Computed values

Sb2BiClI2 (space group Pmc21)
functional: r2SCAN+D3(BJ)-ATM
computed energy gap: 0.00 eV

TiVMo2N4 (space group P-6m2, #187), strained +2.25% in shear between [11-20] and [0001]
functional: GGA-PBEsol
computed energy gap: 0.00 eV

LiAl (space group Fd-3m, #227), at the lattice parameters of LiIn
functional: r²SCAN
computed energy gap: 0.00 eV
measured: unstrained LiAl (NaTl type, Fd-3m): band gap = 0 eV (metallic, no gap)

Si7C (space group Amm2, #38), (001)-plane biaxial strain: -3.6%, cell clamped out of plane
functional: LDA
computed energy gap: 0.00 eV

rock salt HgS (space group Fm-3m, #225), at 2 gigapascals
functional: GGA-PBE
computed energy gap: 0.00 eV
measured: HgS (α (trigonal)) at ambient pressure: band gap = 2.0 eV

ordered PtGe0.5Si0.5 (space group Pmc2_1, #26), strained +2.25% in shear between [001] and [100]
functional: GGA-PBE
computed energy gap: 0.00 eV

CaCO3 (space group Ama2), +1% biaxial strain in the (001) plane
functional: GGA-PBE
computed energy gap: 4.66 eV

Li2S (space group Fm-3m, #225), at the lattice parameters of Li2Se
functional: GW (G0W0 from PBE)
computed energy gap: 5.13 eV

LaThW2B8 (space group Amm2, #38), (001)-plane biaxial strain: +1.5%, cell clamped out of plane
functional: GGA-PBEsol
computed energy gap: 0.00 eV

ScGe2SbTe5 (space group P3m1, #156), (0001) biaxial strain, ε = -1%
functional: rev-vdW-DF2
computed energy gap: 0.39 eV

Sb2S3 (space group R-3m, #166), (0001) biaxial strain, ε = -1.2%
functional: r2SCAN+D3(BJ)
computed energy gap: 0.58 eV
measured: unstrained Sb2S3 (Pnma): band gap = 1.68 eV

ordered Si0.5Ge0.5 (space group P2_1/m, #11), (001) biaxial strain, ε = -1.2%
functional: B3LYP
computed energy gap: 1.59 eV
measured: Si0.5Ge0.5 (alloy, amorphous): optical gap = 1.45 eV (film, hydrogenated a-Si,Ge:H, about 50 at.% Ge, glow discharge, Tauc plot)

Cs2Sn2Br3I3 (space group Pmmm), +1.5% biaxial strain in the (001) plane
functional: HSE06@PBE
computed energy gap: 1.08 eV
measured: unstrained Cs2Sn2Br3I3 (alloy, Pm-3m): band gap = 1.56 eV (diffuse reflectance)

W2MoSi6 (space group C222, #21)
functional: HSEsol
computed energy gap: 0.35 eV

SnWS2Se2 (space group P3m1, #156)
functional: HSE03
computed energy gap: 0.00 eV

MgSiO3 (space group C2/m, #12)
functional: GW (G0W0 from PBE)
computed energy gap: 7.19 eV
measured: MgSiO3 (enstatite, Pbca): band gap = 8.8 eV (300 K, normal-incidence specular reflectance)

InGaAs2 (space group P3m1), on the lattice of InGaSb2
functional: GGA-PBEsol
computed energy gap: 0.00 eV
measured: Ga0.5In0.5As (alloy): band gap = 0.8 eV (polycrystal, 100 K, direct, n = 5e16 to 2.5e18 cm-3, photoconductivity)

ordered Ti0.5Zr0.5S2 (space group P3m1, #156), under uniaxial strain of +0.75% in the [11-20] direction
functional: HSE06
computed energy gap: 0.98 eV

Pt5CoSi2Ge (space group Pm, #6)
functional: GGA-PBEsol
computed energy gap: 0.00 eV

Hf3Zr2TiN6 (space group Cm, #8), under uniaxial strain of -1% in the [100] direction
functional: GGA-PBE
computed energy gap: 0.00 eV

HAlO2, sheet, +2.4% uniaxial strain in its plane, at right angles to a shortest lattice vector
functional: HSEsol
remark: doubtful: the run may have ended in a false, metastable or unconverged electronic or spin state
computed energy gap: 5.89 eV

InB5N3P3 (space group Amm2, #38)
functional: HSE06@PBE
computed energy gap: 0.97 eV

ordered Ga0.5Al0.5N (space group Pmn2_1, #31)
functional: HSE03
computed energy gap: 3.59 eV

Sr2TiZrO6 (space group P4/mmm, #123)
functional: HSE06
computed energy gap: 3.26 eV

tetragonal ZrO2, +2.4% [001] uniaxial strain, lateral dimensions fixed
functional: HSE06@PBE
computed energy gap: 6.15 eV
measured: unstrained ZrO2 (tetragonal, P42/nmc): band gap = 5.8 eV

SnSb2Te4 (space group I-4m2, #119), under uniaxial strain of -2% in the [001] direction
functional: LDA
computed energy gap: 0.00 eV

Cs2MnF6 (space group Fm-3m, #225), at the lattice parameters of Rb2MnF6
functional: PBE0
computed energy gap: 5.86 eV

Si (space group C2/m, #12)
functional: GFN1-xTB (tight binding)
computed energy gap: 0.42 eV
measured: Si (diamond structure, Fd-3m): band gap = 1.1 eV (0 K)

rock salt ZnO, strained +4.5% in shear between [110] and [001]
functional: GW (G0W0 from PBE)
computed energy gap: 1.78 eV
measured: unstrained ZnO (P63mc): band gap = 3.4 eV (0 K)

Sn2MgO3 (space group P4/nmm, #129)
functional: HSE06
computed energy gap: 1.75 eV

KNaNiF4 (space group Fmm2, #42), at 7.5 gigapascals
functional: LDA
computed energy gap: 1.42 eV

Ga3P2As (space group P3m1, #156)
functional: GGA-PBE
computed energy gap: 1.30 eV